r2SCAN+rVV10 predicts that HfS2 in P63/mmc has a computed band gap E_g of 0.41 eV. In the lab, HfS2 (phase not stated) shows a band gap of 1.96 eV (single crystal, 298 K, indirect, E perpendicular to c, optical transmission). DD-r2SCANH with spin-orbit coupling predicts that BiPO4 in I41/a has a computed band gap E_g of 4.93 eV. In the lab, BiPO4 (P21/c) shows a band gap of 4.49 eV (powder, diffuse reflectance). r2SCAN gives CaTiF6 in R-3 a net magnetization of 0.00 μB/atom. r2SCAN+rVV10 gives Be(OH)2 in Aea2 a volume of 6.5 Å^3/atom. As measured, Be(OH)2 (P212121) has a volume of 7.39 Å³/atom (245 K, diffraction). r2SCAN+rVV10 gives a (001)-oriented CsPt2AuS4 surface in Cmmm a surface energy of 0.15 J/m2. r2SCAN predicts that Er2Ni2I in P63/mmc has a density of 8.56 g/cc, an energy relative to competing phases of 36 meV/atom and an electronic DOS g(E_F) of 0.73 per eV per atom. r2SCAN predicts that a (101)-oriented Ca2AcPtGe2 surface in Pnma has a surface energy of 0.54 J/m2. r2SCAN predicts that Th2Rh in I4/mcm has a net magnetization of 0.00 μB/atom. r2SCAN predicts that CsBa3(N3)Te3 in P2/m has a volume of 36.6 Å^3/atom. HSE06 gives NpO3F in Cm a computed band gap E_g of 2.49 eV. r2SCAN predicts that a neutral O vacancy in K2Zn2O3 in P21/c has a formation energy of a vacancy of the most electronegative species of 4.56 eV and a vacancy-induced change in total magnetic moment of 0.00 μB. r2SCAN+rVV10 predicts that RbIn3Br4 in Pmmn has a volume of 33.2 Å^3/atom. HSE06 gives NaInO2 in R-3m a computed direct gap E_g^dir of 3.69 eV. When it is measured, the band gap is 3.9 eV (powder). PBEsol predicts that SiC: 4H-SiC with 2 Al, 1 C and 1 N added, and 2 Si removed, in charge state −2, structure 881bb1 has an energy relative to the starting structure of -1.40 eV. the study of a defect (r2SCAN+rVV10, against HSE06's band edges) predicts that interstitial H (H_i) in Zn4SiTe6 in C222 has a formation energy of H_i⁺ at the VBM of 0.83 eV and a defect formation energy at mid-gap under the most favorable growth conditions of 1.68 eV. r2SCAN+rVV10 gives SrCa4O5 in I4/m a hole self-trapping energy of 0.38 eV and a self-trapped hole (STH) level above E_v of 1.09 eV.